hexagonal Ba₃MgSb₂O₉ in P6₃/mmc / r2SCANh / mean atomic volume: 14 Å³ per atom [measured: volume 14.21 Å³/atom (diffraction)]
fangite (Tl₃AsS₄) / r2SCAN+rVV10 / mean atomic volume: 27 Å³ per atom [measured: volume 27.39 Å³/atom (diffraction)]
monoclinic KInSe₂ in C2/c / PBE+D3 (remark: it relaxed far from the starting structure) / mean atomic volume: 31 Å³ per atom [measured: volume 31.17 Å³/atom (diffraction)]
tolbachite (copper(II) chloride) / r2SCAN+D3 / mean atomic volume: 21 Å³ per atom [measured: volume 21.92 Å³/atom (diffraction)]